DFT results

When KH2PO3S [Cm] is calculated with the Bethe-Salpeter equation for an X-ray absorption spectrum (on r2SCAN's bands), the BSE absorption cross-section at the first S K-edge peak is 0.31 Mb.
We ran HSE06 hybrid DFT on monoclinic Zn3Ta2O8 [C2/c, #15] and found that its theoretical min. direct gap is 5.40 eV, its mass density is 7.09 g/cc and its E_hull (compound itself excluded from the hull) is -14 meV atom⁻¹. In experiments on it, the band gap is 4.5 eV (powder, UV-Vis diffuse reflectance).
When CsNO3 [Pmmn] is calculated with AMSET without the carriers' screening of phonons (r2SCAN's bands fitted to HSE06's, with spin-orbit coupling), the μp at 600 K from AMSET is 0.0 cm²/(V s), the maximum p-type power factor at 600 K from AMSET is 0.4 μW/(cm K²), the AMSET-predicted Seebeck coefficient α at nh = 10¹⁹ cm⁻³ and T = 600 K is 634 uV/K, the maximum p-type thermoelectric figure of merit at 600 K (assumed κL) is 0.02, the μh (AMSET, 600 K, second-best axis) is 0.0 cm²/(V s) and the polar optical phonon scattering rate of holes in the pure crystal at 600 K is 3300.2 per ps.
When rhombohedral Ba3In4O9 [R32, #155] is calculated with strained cells' stresses (r2SCAN+rVV10), the longitudinal modulus M passed to AMSET is 191 GPa.
When BaGeS3 [P21/c] is calculated with r2SCAN meta-GGA, the bulk modulus is 33 GPa.
When orthorhombic YInS3 [Pnma, #62] (element: In) is calculated with r2SCAN, harmonic, the minimum optical phonon frequency at q = 0 (r2SCAN, imaginary given as negative) is -42 1/cm, the frequency of the top phonon branch at Γ at the r2SCAN level, ignoring LO-TO splitting is 332 1/cm, the softest cell-doubling zone-boundary phonon in r2SCAN (imaginary frequencies given as negative) is -39 1/cm, the softest unstable phonon frequency calculated with the r2SCAN functional (negative, or 0 if there is none) is -42 1/cm and the highest r2SCAN phonon frequency is 357 1/cm.
We ran r2SCAN meta-GGA on B-type gadolinium pyrosilicate and found that its mass density is 5.91 g/cc, its E_hull (compound itself excluded from the hull) is -24 meV atom⁻¹ and its cohesive energy per atom is 6.83 eV per atom. When it is measured, the density is 5820 kg/m³ (293 K).
When the (111) tetragonal Ti6Sn2O surface [I4/mmm, #139] is calculated with r2SCAN meta-GGA, the work function φ is 4.17 eV.
When Sr3Ni4As4 [C2/m] is calculated with DFT (PBEsol) (remark: relaxed again into space group Immm), the electrical resistivity at 300 K is 67.8 micro-ohm cm.
We ran r2SCAN+rVV10 on Y5Co5Ga [Cmcm] and found that its mass density is 6.24 g/cc, its E_hull (compound itself excluded from the hull) is 52 meV atom⁻¹, its cohesive energy per atom is 4.71 eV per atom and its D(EF) is 0.60 per eV per atom.
We ran r2SCAN+rVV10 on the (001) monoclinic Ag2PbF8 surface [C2/m, #12] and found that its surface energy σ is 0.29 J/m².
When rhombohedral ordered MgSe0.75S0.25 [R3m, #160] is calculated with DD-RSH-CAM with spin-orbit coupling, the theoretical minimum direct energy gap less the fundamental gap with the dielectric-dependent range-separated hybrid DD-RSH-CAM is 0.00 eV.
We ran r2SCAN meta-GGA on hexagonal CaAgAs [P-62m, #189] (remark: without scattering by electrons) and found that its BTE-calculated LTC along the a axis at 300 K using r2SCAN is 1.49 W/(m·K), its BTE-calculated b-direction phonon thermal conductivity κph at 300 K in r2SCAN is 1.49 W/(m·K), its κL,c(300 K) from DFT (r2SCAN) + phonon BTE is 2.30 W/(m·K), its mean κ_lat at 300 K with no phonon–isotope scattering (r2SCAN phonon BTE) is 1.77 W/(m·K) and its lattice thermal conductivity along the most conductive direction at 300 K (BTE, r2SCAN) is 2.30 W/(m·K).
When tetragonal AgGa5Te8 [P-42m, #111] (temperature: 600, bands: hse06, carriers: electrons, doping: 19) is calculated with phonons at Γ and the response to a field (r2SCAN+rVV10), the zero-frequency dielectric constant ε(0) given to AMSET is 12.6 and the effective POP energy is 21 meV.
When the (10-11) V2SnC MAX phase surface [P63/mmc, #194] is calculated with r2SCAN meta-GGA, the surface energy σ is 1.65 J/m².
When orthorhombic CaAuGa [Pnma, #62] is calculated with r2SCAN meta-GGA, the bulk modulus is 72 GPa.
When monoclinic Cu2CdGeTe2S2 [C2, #5] is calculated with r2SCAN meta-GGA, the lattice thermal conductivity along the most conductive direction at 300 K (BTE, r2SCAN) is 3.94 W/(m·K).
When R-niobium(V) oxide is calculated with r2SCANh, the theoretical bandgap is 3.60 eV. Experimentally, Nb2O5 (phase not stated) has a band gap of 3.4 eV (n-type).
We ran r2SCAN meta-GGA on a (100) slab of cubic CoSbS (cobalt antimony sulfide) [P213, #198] (NSP calculation) and found that its E_vac − E_VBM is 4.96 eV.
When cubic MnFeSi2 [Fm-3m, #225] is calculated with r2SCAN meta-GGA, the bulk modulus is 262 GPa.
We ran r2SCAN+rVV10 on hexagonal CuSb [P63/mmc, #194] and found that its formation energy per atom is 0.03 eV per atom.
We ran r2SCAN meta-GGA on the (110) tetragonal Fe5Co4 surface [I4/mmm, #139] and found that its work function φ is 4.90 eV.
We ran r2SCAN+U on orthorhombic TiVO4 [C2221, #20] and found that its cell volume per atom is 11.2 A^3/atom.
When Mg2SnSiN4 [I-42m] is calculated with Slack's formula on r2SCAN's elastic constants, the κL (Slack, 300 K) is 18.5 W/(m·K).
When tetragonal Ga4SnSb2Se [I-42m, #121] is calculated with G0W0@r2SCAN, the electron Fermi-surface complexity factor from one-shot GW is 0.9, the electron effective mass m* from single-shot GW along the axis of smallest mass is 0.04 m_e, the G0W0 electron effective mass along the heaviest direction is 0.05 m_e, the assured G₀W₀ conduction-band complexity factor is 0.9 and the assured m*_DOS,e (G₀W₀) is 0.04 m_e.
When orthorhombic K2Zn3Se4 [Ibam, #72] is calculated with HSE06 hybrid DFT, the cell volume per atom is 26.4 A^3/atom.
We ran r2SCAN+rVV10 on orthorhombic silicon diarsenide and found that its formation energy per atom is -0.10 eV per atom. Measurements on it find a formation enthalpy of -11.1 kJ/mol, or -0.03835 eV/atom (298 K, direct synthesis drop calorimetry).
When the (10-14) rhombohedral Y2GaTe surface [R-3m, #166] is calculated with r2SCAN meta-GGA, the work function φ is 3.72 eV.
We ran HSE06 hybrid DFT on BaZn2(AsO4)2 [P21/c] and found that its cell volume per atom is 16.2 A^3/atom. In the lab, it shows a volume of 15.90 Å³/atom (diffraction).
We ran Boltzmann equation in PET-OMat, on a structure that the potential relaxed and DFT didn't on clinopyroxene SrMnGe2O6 (temperature: 300) and found that its avg. phonon linewidth/frequency (300 K, BTE, ML potential) is 2.37 %, its coherence fraction κC/κL at 300 K (MLIP, BTE) is 12.09 %, its relative weight of the four-phonon channel in the scattering of phonons that carry heat, from MLIP-based Boltzmann transport at 300 K is 4.7 % and its cutoff MFP giving half of the total lattice thermal conductivity at 300 K by the BTE with a machine-learned force field is 24.1 nm.
We ran r2SCAN, from the Fermi surface on cubic Sc3TiN4 [Pm-3m, #221] and found that its average unscreened plasma frequency is 4.40 eV.
When monoclinic Zr4Cd2O [C2/m, #12] is calculated with r2SCAN meta-GGA, the energy width of the hyperbolic regime is 0.00 eV, the CIELAB chroma is 4, the L* value is 76.9, the a* is 1, the b* color value (+ yellow, − blue) is 4 and the plasma energy (minimum over polarisation directions) is 2.01 eV.